| Compound | Symmetry | Case | measured | Functional | Remark | Result |
|---|---|---|---|---|---|---|
| corundum-type indium oxide | - | (11-20)-oriented surface | - | r2SCAN | - | surface energy 1.5 J/m² |
| Ca3Cu4Ge4 | Immm, #71 | - | - | r2SCAN | - | shear modulus 50 GPa; Young's modulus 124 GPa |
| LiAlTiO4 | P4322 | - | - | HSE06 | - | calculated band gap 4.7 eV |
| Ca2LaRuO6 | Pc, #7 | - | - | r²SCAN+rVV10 | - | formation energy -2.8 eV per atom |
| LaN2 | C2/c | - | - | r²SCAN+rVV10 | - | density 6.39 g/cm³; energy above competing phases -51 meV/atom; cohesive energy 5.74 eV/atom; states at Fermi level 0.50 per eV per atom |
| chromium monosilicide (CrSi) | P2_13, #198 | u: 8.3, j: 0.7, double counting: fixed, bands: r2scan, kelvin: 600 | - | r²SCAN+DMFT at 600 K with U = 8.3 eV, J = 0.7 eV and a fixed double counting | - | magnetic ions' share of the states at the poorer edge of the gap by DMFT, taken as 0 if there is no gap or a wide band sets it 0.00 % |
| AsSCl | P2_1/c, #14 | - | - | r²SCAN+rVV10 | - | formation energy -0.5 eV per atom |
| Ba3Ca2Si2N6 | C2/c, #15 | - | - | diffusion Monte Carlo on cohesion (with LDA's fixed nodes, against r²SCAN) | - | correction by diffusion Monte Carlo to the cohesive energy -0.08 eV per atom |
| cubic barium zirconate | Pm-3m, #221 | - | formation enthalpy -1779 kJ/mol, or -3.688 eV/atom (cubic perovskite, powder, 298.15 K, bomb calorimetry) | HSE06 | - | formation energy -3.4 eV per atom |
| C14 TiZn2 | P6_3/mmc, #194 | (11-20)-oriented surface | - | PBEsol | - | surface energy 1.8 J/m² |
| SrAu3Ga4 | P4/mmm, #123 | (102)-oriented surface | - | r2SCAN | - | surface energy 0.8 J/m² |
| Li2TiTeO6 | Pnn2, #34 | - | - | r2SCAN | - | density 4.54 g/cm³; energy above competing phases -15 meV/atom; cohesive energy 4.90 eV/atom |
| Fe3In3Sn4 | Im-3m | (111) surface | - | r2SCAN | - | surface energy 0.7 J/m² |
| Ni2ZnSi2 | P-3m1, #164 | (01-11)-oriented surface, non-spin-polarized | - | r2SCAN | - | surface energy 1.4 J/m² |
| MgBeTe2 | I-42d, #122 | - | - | r²SCAN+rVV10 | - | volume 28 Å³ per atom |
| cubic scandium oxide | Ia-3, #206 | - | density 3.841 g/cm³ (cubic, theoretical density), cohesive energy 7.07 eV per atom (heats of formation) | r2SCAN | - | density 3.85 g/cm³; energy above competing phases -898 meV/atom; cohesive energy 7.17 eV/atom |
| Co3O2F4 | P2_1/c, #14 | - | - | r²SCAN+U | - | formation energy -1.8 eV per atom |
| Fe3Al2B2 | Cmmm, #65 | - | - | r2SCAN | the magnetic order is undecided | net magnetic moment 0.0 μB per atom |
| Th3AsN3 | R-3, #148 | (11-26)-oriented surface | - | r2SCAN | - | surface energy 1.0 J/m² |
| scandium dioxide (ScO2) | C2/m, #12 | (001)-oriented surface | - | r²SCAN+rVV10 | - | surface energy 1.4 J/m² |
| MnPd5 | Cmmm | (151) surface | - | r2SCAN | - | work function 4.8 eV |
| Ti2MnFe3 | P6_3/mmc, #194 | (20-23)-oriented surface | - | r2SCAN | - | surface energy 2.5 J/m² |
| Ga3AlN4 | Pm, #6 | - | Al0.25Ga0.75N (alloy, amorphous): optical gap 4.1 eV (film, from transmission cutoff near 300 nm, UV-visible transmission) | HSE06, with r²SCAN's spin-orbit correction | - | calculated band gap in the cell 3.72 eV |
| TiFeCoSi | F-43m, #216 | - | - | r2SCAN | - | bulk modulus 210 GPa |